Simulation summary

| compound | symmetry | case | theory | result | experiment |
|---|---|---|---|---|---|
| CuScGaC2 | P-4m2 | - | SevenNet-0 (machine-learned potential) | wavenumber of the lowest-lying optical phonon at the Brillouin zone centre (negative if imaginary) 80.76 cm^-1 | - |
| Cd2HfZrO6 | R3 | - | MACE-MPA-0 (machine-learned potential) | heat of formation -2.59 eV/atom | - |
| LiTaNCl | P-6m2 | - | PET-OMat-S (machine-learned potential) | C11 253.5 GPa; C12 121.3 GPa; C13 9.75 GPa; C33 109.7 GPa; C44 -10.86 GPa | - |
| NiAgIn | P6_3/mmc | - | DFT-PBE | theoretical density 9.142 g/cm3; average nearest-neighbor distance ⟨dNN⟩ 2.700 angstrom; a 4.589 angstrom; c-axis length 5.604 angstrom; average distance from the Ag site to its 11 nearest neighbors 2.867 angstrom | - |
| GeSSe | P2_1/m | - | PBE+D3(BJ) | theoretical density 4.858 g/cm3; average nearest-neighbor distance ⟨dNN⟩ 2.461 angstrom; a 8.453 angstrom; b lattice parameter 3.494 angstrom; c-axis length 8.504 angstrom; conventional unit-cell parameter β 91.65 deg | GeSSe (α): density = 4 g/cm³ |
| InGa2PAs2 | Imm2 | -3% (001) biaxial strain, out-of-plane dimension fixed | DFT-PBE | hole eff. mass (directional harmonic avg.) 0.125 m0 | - |
| Ge3N4 | I-43d | - | DFT-PBE | VRH shear modulus G 100.2 GPa; Hill-averaged Young's modulus 253.4 GPa; C11 255.4 GPa; C12 140.7 GPa; C44 145.7 GPa | Ge3N4 (γ, spinel, Fd-3m): shear modulus = 141 GPa (nanoindentation) |
| KLiNb2Se4 | P-3m1 | +3% [11-20] uniaxial strain | DFT-PBEsol | mean ε_trans -0.724 % | - |
| rutile-type ZrO2 | P42/mnm | - | PET-OMat-S (machine-learned potential) | bulk elastic modulus 195 GPa | ZrO2 (P21/c): bulk modulus = 187 GPa (single crystal, average of single-crystal elastic constants from Brillouin scattering) |
| rhombohedral Sb | R-3m | -1.5% biaxial strain in the (0001) plane, other dimensions held | DFT-PBE | ΔE vs. the undeformed cell 5.267 meV per atom; average in-plane stress (σxx + σyy)/2 (tensile > 0) -1.724 GPa | - |
| In2AlN3 | P3m1 | (0001) biaxial strain, ε = +1% | DFT-PBE | a 3.451 angstrom; c-axis length 16.70 angstrom; theoretical density 5.761 g/cm3; average nearest-neighbor distance ⟨dNN⟩ 2.042 angstrom; minimum first-shell coordination distance d_min of Al 1.885 angstrom; distance from aluminum to the furthest atom in its first coordination sphere 2.058 angstrom | - |
| Pb2ZrTiO6 | R3m | - | DFT (r2SCAN) | ΔE relative to Amm2 -0.19 meV per atom | - |
| CoNi2RhAl4 | Pmmm | - | DFT-PBEsol | V/N 12.1 Å³/atom | - |
| Fe5Co3Ni2 | P4/mmm | - | PET-OMat-S (machine-learned potential) | C44 114.2 GPa; Voigt-Reuss-Hill Poisson ratio ν_VRH 0.326; isotropic aggregate VP 5.433 km s⁻¹; polycrystalline shear wave velocity 2.761 km s⁻¹; Debye temperature from elastic constants 408.8 K | - |
| PbSnSSe | Pmm2 | - | DFT-PBEsol | bulk elastic modulus 48 GPa | - |
| YPb2NbO6 | P4/mmm | on the lattice of ScPb2NbO6 | DFT (r2SCAN) | average nearest-neighbor distance ⟨dNN⟩ 2.135 angstrom; average distance from the Y site to its 6 nearest neighbors 2.083 angstrom | - |